{"compound": "AuBiSe₂", "space_group": "P3̄m1", "method": "DFT-HSE06", "calculated Eg [eV]": 0.34}
{"compound": "NaAsSe₂", "space_group": "Cc", "lab value": "NaAsSe2 (gamma, monoclinic Pc): band gap = 1.87 eV (powder, 300 K, diffuse reflectance)", "method": "DFT-HSE06", "calculated Eg [eV]": 1.68}